Formula & Space group & Case & Method & Remark & Result & experiment \\
\hline
MnP-type platinum monosilicide & - & - & rVV10 & - & electronic DOS in a window of about ±0.2 eV centered on the Fermi energy 0.249 states/eV per atom & - \\
Pt2Pd2GeSn & Pmmm & - & DFT-PBEsol & - & electronic DOS in a window of about ±0.2 eV centered on the Fermi energy 0.274 states/eV per atom & - \\
SrPbGe$_{2}$O$_{6}$ & P4/mmm, #123 & - & DFT-PBEsol & - & electronic DOS in a window of about ±0.2 eV centered on the Fermi energy 0.009 states/eV per atom & - \\
NiAs-type molybdenum mononitride & - & - & DFT-PBEsol & - & electronic DOS in a window of about ±0.2 eV centered on the Fermi energy 0.784 states/eV per atom & - \\
WRuN$_{2}$ & P3m1, #156 & - & DFT-PBE & - & electronic DOS in a window of about ±0.2 eV centered on the Fermi energy 0.572 states/eV per atom & - \\
Sr$_{2}$Fe$_{2}$OS$_{2}$F$_{2}$ & I4/mmm, #139 & non-spin-polarized & DFT-PBE & - & electronic DOS in a window of about ±0.2 eV centered on the Fermi energy 1.116 states/eV per atom; relative energy vs. the run started from ferromagnetic order 727.6 meV per Fe atom & - \\
NiPt & R-3m & -1.2% uniaxial strain along [0001] & DFT (LDA) & - & electronic DOS in a window of about ±0.2 eV centered on the Fermi energy 1.633 states/eV per atom; mean Fermi velocity ⟨v$_{F}$⟩ 3.169 10⁵ m/s; spin polarization near E$_{F}$ -51.44 %; largest on-site spin moment 0.686 μ_B & unstrained Ni0.5Pt0.5 (alloy, Fm-3m): ordered moment = 0.28 μB (for Ni, magnetic diffuse neutron scattering) \\
LaRu3Si2 & P6/mmm & +1.2% biaxial strain in the (0001) plane & DFT (LDA) & - & electronic DOS in a window of about ±0.2 eV centered on the Fermi energy 0.892 states/eV per atom & - \\
BaPd$_{2}$P$_{2}$ & P4/mmm, #123 & cell parameters taken from BaPd$_{2}$As$_{2}$ & DFT-PBEsol & doubtful & electronic DOS in a window of about ±0.2 eV centered on the Fermi energy 0.275 states/eV per atom & - \\
Sn$_{4}$C$_{3}$Ge & R3m, #160 & +2.4% equibiaxial strain in (0001) & r2SCAN+rVV10 & - & electronic DOS in a window of about ±0.2 eV centered on the Fermi energy 0.093 states/eV per atom; half-trace of the in-plane stress tensor (compression negative) 4.737 GPa & - \\
Ti$_{2}$CN & R$\bar{3}$m, #166 & +3% equibiaxial strain in (0001) & WC & - & electronic DOS in a window of about ±0.2 eV centered on the Fermi energy 0.341 states/eV per atom; mean Fermi velocity ⟨v$_{F}$⟩ 5.677 10⁵ m/s & - \\
rocksalt tantalum(IV) carbide & Fm$\bar{3}$m, #225 & +1.5% equibiaxial strain in (110) & DFT-PBEsol & - & electronic DOS in a window of about ±0.2 eV centered on the Fermi energy 0.317 states/eV per atom; mean Fermi velocity ⟨v$_{F}$⟩ 9.395 10⁵ m/s; half-trace of the in-plane stress tensor (compression negative) 9.535 GPa & - \\